Calculations on AlB₄N₅ (Imm2, No. 44) with HSE06+BSE yield a refractive index at 589 nm with excitons of 2.155.
With HSE06+BSE, we obtain for LaBiAl₂O₆ (R3, No. 146) (+3% biaxial strain in (0001), no Poisson relaxation) a refractive index at 589 nm with excitons of 2.366.
Calculations on CaAcGaO4 (I4mm) (on the lattice of SrAcGaO4) with HSE06+BSE yield a refractive index at 589 nm with excitons of 2.129.
Calculations on BaCdO₂ (R3̄m, No. 166) with HSE06+BSE yield a refractive index at 589 nm with excitons of 2.325.
With HSE06+BSE, we obtain for BaSnF₄ (P4/mmm, No. 123) a refractive index at 589 nm with excitons of 1.959.
Calculations on BiTaO₄ (C2/c, No. 15) with HSE06+BSE yield a refractive index at 589 nm with excitons of 2.597.
With HSE06+BSE, we obtain for ordered In₀.₅Ga₀.₅BN₂ (Amm2, No. 38) ([010] axis strained uniaxially by +3.6%) a refractive index at 589 nm with excitons of 2.529.
With HSE06+BSE, we obtain for rock-salt ZnO (Fm3̄m, No. 225) (uniaxial strain ∥ [001]: +1%, transverse dimensions constant) a refractive index at 589 nm with excitons of 2.253. Experiment gives unstrained ZnO (P63mc) a refractive index of 1.99 (powder, at 589 nm, average index).
With HSE06+BSE, we obtain for NaLiMgS₂ (P3m1, No. 156) a refractive index at 589 nm with excitons of 2.229.
Calculations on 2H-AgAlO₂ ([0001] axis strained uniaxially by +3%) with HSE06+BSE yield a refractive index at 589 nm with excitons of 2.515.
With HSE06+BSE, we obtain for tetragonal HfO₂ (uniaxial strain ∥ [110]: +2%, transverse dimensions constant) a refractive index at 589 nm with excitons of 2.250. When unstrained HfO2 (phase not stated) is measured, the refractive index is 2.122 (at 589 nm).
With HSE06+BSE, we obtain for Rb2NaInI4 (P2/m) a refractive index at 589 nm with excitons of 2.293.
Calculations on YAgSe₂ (P3m1, No. 156) (in the YAgS₂ lattice) with HSE06+BSE yield a refractive index at 589 nm with excitons of 3.226.
With G0W0+BSE, we obtain for c-BAs a refractive index at 589 nm with excitons of 3.373. In the lab, it shows a refractive index of 3.04 (at 908 nm, Fabry-Perot interference).
With HSE06+BSE, we obtain for AlSiCN (P3m1, No. 156) ((0001)-plane biaxial strain: +1.2%) a refractive index at 589 nm with excitons of 2.517.
Calculations on MgB2GeN4 (I-42m) (+2.4% uniaxial strain along [100], other dimensions held) with G0W0+BSE yield a refractive index at 589 nm with excitons of 2.292.
Calculations on MgSiO₃ post-perovskite (Cmcm, No. 63) (strained +3.38% in shear between [010] and [100]) with HSE06+BSE yield a refractive index at 589 nm with excitons of 1.850. In the lab, unstrained MgSiO3 (clinoenstatite, P21/c) shows a refractive index of 1.66 (at 589 nm).
With HSE06+BSE, we obtain for ordered Ga₀.₅Al₀.₅BN₂ (Amm2, No. 38) ((001)-plane biaxial strain: +1.6%) a refractive index at 589 nm with excitons of 2.299.
Calculations on Li2InCl3 (Immm) with HSE06+BSE yield a refractive index at 589 nm with excitons of 2.263.
With HSE06+BSE, we obtain for ordered Li₂S₀.₅Se₀.₅ (P4/mmm, No. 123) a refractive index at 589 nm with excitons of 2.261.
With HSE06+BSE, we obtain for ordered Sc₀.₂₅Ga₀.₂₅Al₀.₅N (Cmmm, No. 65) ((100)-plane biaxial strain: +2%) a refractive index at 589 nm with excitons of 2.620.
With HSE06+BSE, we obtain for Ba2BiNbO6 (R-3) (-1% biaxial strain in the (0001) plane) a refractive index at 589 nm with excitons of 2.553.
Calculations on MgInGaHfO₆ (R3, No. 146) with HSE06+BSE yield a refractive index at 589 nm with excitons of 2.110.
Calculations on ordered Sc₀.₅In₀.₂₅Al₀.₂₅N (Pm, No. 6) with G0W0+BSE yield a refractive index at 589 nm with excitons of 2.610.
Calculations on paratellurite (TeO₂) (-3% biaxial strain in (110), no Poisson relaxation) with HSE06+BSE yield a refractive index at 589 nm with excitons of 2.589. When unstrained TeO2 (P41212) is measured, the refractive index is 2.26 (at 633 nm).
With HSE06+BSE, we obtain for 4H-SiC (P63mc) (-1.5% biaxial strain in the (11-20) plane, other dimensions held) a refractive index at 589 nm with excitons of 2.677. In experiments on unstrained SiC (4H, P63mc), the refractive index is 2.712.
With HSE06+BSE, we obtain for m-ZrO₂ a refractive index at 589 nm with excitons of 2.314. Measurements on ZrO2 (P21/c) find a refractive index of 2.13 (monoclinic, at 589 nm).
With HSE06+BSE, we obtain for wurtzite AlN (P6₃mc, No. 186) (strained +1.5% in shear between [11̄00] and [112̄0]) a refractive index at 589 nm with excitons of 2.211. Experiment gives unstrained AlN (P63mc) a refractive index of 2.15 (infrared).
With G0W0+BSE, we obtain for BaY2O4 (Cmcm) a refractive index at 589 nm with excitons of 2.072.
Calculations on BeS (P42/mnm) with HSE06+BSE yield a refractive index at 589 nm with excitons of 2.423.
Calculations on zinc-blende ZnS (F4̄3m, No. 216) ([001] axis strained uniaxially by -1%) with HSE06+BSE yield a refractive index at 589 nm with excitons of 2.646. When unstrained ZnS (cubic, F-43m) is measured, the refractive index is 2.4 (at 632 nm, 298 K).
With HSE06+BSE, we obtain for CaHfGeO₅ (C2/c, No. 15) ((001)-plane biaxial strain: +2%) a refractive index at 589 nm with excitons of 1.975.